First-principles data

Q: What does HSE03 give for cubic HfZrCr₄ (No. 216)?
A: The volume is 14.6 Å³/atom.

Q: What does r²SCAN+D4 give for cubic AcSCl (No. 216) (+1% isotropic strain within the (111) plane)?
A: The volume is 29.3 Å³/atom.

Task: estimate the r²SCAN+rVV10 result for tungstenite (WS₂) (No. 194) (uniaxial strain ε = -1.5% along [11̄00]).
Answer: volume 18.0 Å³/atom
In the lab, unstrained WS2 (P63/mmc) shows a volume of 17.68 Å³/atom (diffraction).

Q: What does DFT (PBEsol) give for hexagonal Nb₄Se₃S (No. 187)?
A: The volume is 16.9 Å³/atom.